Crystal; Space group; System; Functional; Remark; Result; measured
Al2 Ti1; No. 65; +2.4% uniaxial strain along [100]; DFT-PBE; -; "maximum distance from Ti to its first-shell neighbors 3.046 Å; average transverse strain -0.550 %"; -
O8 Si3 Sn1; No. 143; -; DFT-HSE06; -; theoretical band gap Eg 5.3 eV; -
simple cubic tin; -; -; DFT-r2SCAN; -; νH 0.347; Sn (I41/amd): Poisson's ratio = 0.34 (polycrystal, rolled)
silver(II) oxide (AgO); No. 131; +1.5% biaxial strain in the (001) plane; DFT-PBEsol; -; average volume per atom 14 Å³ per atom; unstrained AgO (C2/c): volume = 13.33 Å³/atom (diffraction)
rock-salt niobium carbide; No. 225; +2.4% biaxial strain in the (001) plane; DFT-PBE; without LO-TO splitting; highest Γ-point phonon frequency 544 1/cm; unstrained NbC (Fm-3m): zone-centre TO phonon = 17 THz (zone-centre optical mode, TO and LO not distinguished)
Ge1 O8 Si1 Sn2; No. 3; -; SevenNet-0 (machine-learned potential); -; average volume per atom 10 Å³ per atom; -
PtPdSe4; P21/c; +3% biaxial strain in the (001) plane; HSE03; -; theoretical band gap Eg 0.0 eV; -
Al2 As1 Ga2 P3; No. 8; +0.5% uniaxial strain along [001]; DFT-PBE; -; "cell parameter a 14.60 Å; unit-cell edge length b 3.918 Å; length of lattice vector c 6.829 Å; D_calc 3.474 g/cm3; mean NN distance 2.397 Å; min. Ga–1NN distance 2.398 Å"; -